{"formula": "Mg3V2O8 (magnesium orthovanadate)", "sg": "Cmce, No. 64", "xc": "r2SCAN+rVV10", "α_V/3 at 300 K (r2SCAN, full QHA) [ppm/°C]": 8.3, "fraction of the positive contribution to thermal expansion canceled by modes with negative Grüneisen parameters at 300 K (r2SCAN) [%]": 1}
{"formula": "orthorhombic lanthanum indium oxide", "sg": "Pnma, No. 62", "xc": "DFT-r2SCAN", "α_V/3 at 300 K (r2SCAN, full QHA) [ppm/°C]": 8.1, "fraction of the positive contribution to thermal expansion canceled by modes with negative Grüneisen parameters at 300 K (r2SCAN) [%]": 0.00, "observed": "linear thermal expansion coefficient 8.4 10⁻⁶/K (polycrystal, 300 to 1100 K, quartz dilatometer)"}
{"formula": "SrBi2O6", "sg": "P-31m, No. 162", "xc": "DFT-r2SCAN", "α_V/3 at 300 K (r2SCAN, full QHA) [ppm/°C]": 6.9, "fraction of the positive contribution to thermal expansion canceled by modes with negative Grüneisen parameters at 300 K (r2SCAN) [%]": 8}
{"formula": "Ta5W4", "sg": "I4/mmm, No. 139", "xc": "DFT-r2SCAN", "α_V/3 at 300 K (r2SCAN, full QHA) [ppm/°C]": 5.4, "fraction of the positive contribution to thermal expansion canceled by modes with negative Grüneisen parameters at 300 K (r2SCAN) [%]": 0.00}
{"formula": "Ta2Ge", "sg": "Pnma, No. 62", "xc": "DFT-r2SCAN", "α_V/3 at 300 K (r2SCAN, full QHA) [ppm/°C]": 6.8, "fraction of the positive contribution to thermal expansion canceled by modes with negative Grüneisen parameters at 300 K (r2SCAN) [%]": 0.00}
{"formula": "In2TiO5 (indium titanate)", "sg": "Pnma, No. 62", "xc": "DFT-r2SCAN", "α_V/3 at 300 K (r2SCAN, full QHA) [ppm/°C]": 6.4, "fraction of the positive contribution to thermal expansion canceled by modes with negative Grüneisen parameters at 300 K (r2SCAN) [%]": 4}
{"formula": "Cu2CdSiSe4", "sg": "Pmn21, No. 31", "xc": "r2SCAN+rVV10", "α_V/3 at 300 K (r2SCAN, full QHA) [ppm/°C]": 9.6, "fraction of the positive contribution to thermal expansion canceled by modes with negative Grüneisen parameters at 300 K (r2SCAN) [%]": 11}
{"formula": "BiSc3Te2", "sg": "Immm, No. 71", "xc": "DFT-r2SCAN", "α_V/3 at 300 K (r2SCAN, full QHA) [ppm/°C]": 15.5, "fraction of the positive contribution to thermal expansion canceled by modes with negative Grüneisen parameters at 300 K (r2SCAN) [%]": 0.00}
{"formula": "YZr3N4", "sg": "C2/m, No. 12", "xc": "DFT-r2SCAN", "α_V/3 at 300 K (r2SCAN, full QHA) [ppm/°C]": 7.1, "fraction of the positive contribution to thermal expansion canceled by modes with negative Grüneisen parameters at 300 K (r2SCAN) [%]": 0.00}
{"formula": "Ir3Si2", "sg": "P-3m1, No. 164", "xc": "DFT-r2SCAN", "α_V/3 at 300 K (r2SCAN, full QHA) [ppm/°C]": 7.5, "fraction of the positive contribution to thermal expansion canceled by modes with negative Grüneisen parameters at 300 K (r2SCAN) [%]": 0.00, "observed": "Ir3Si2 (P63/mmc): linear thermal expansion coefficient 8.33 10⁻⁶/K (powder, 298 to 1373 K, high-temperature X-ray diffraction)"}
{"formula": "AlB2-type tantalum diboride", "xc": "DFT-r2SCAN", "α_V/3 at 300 K (r2SCAN, full QHA) [ppm/°C]": 7.5, "fraction of the positive contribution to thermal expansion canceled by modes with negative Grüneisen parameters at 300 K (r2SCAN) [%]": 0.00, "observed": "linear thermal expansion coefficient 8.2 10⁻⁶/K (300 to 1300 K)"}
{"formula": "ordered Ga0.75Al0.25N", "sg": "Pm, No. 6", "xc": "DFT-r2SCAN", "α_V/3 at 300 K (r2SCAN, full QHA) [ppm/°C]": 3.7, "fraction of the positive contribution to thermal expansion canceled by modes with negative Grüneisen parameters at 300 K (r2SCAN) [%]": 0.00}
{"formula": "manganese metatitanate-I", "xc": "DFT-r2SCAN", "α_V/3 at 300 K (r2SCAN, full QHA) [ppm/°C]": 8.9, "fraction of the positive contribution to thermal expansion canceled by modes with negative Grüneisen parameters at 300 K (r2SCAN) [%]": 0.00}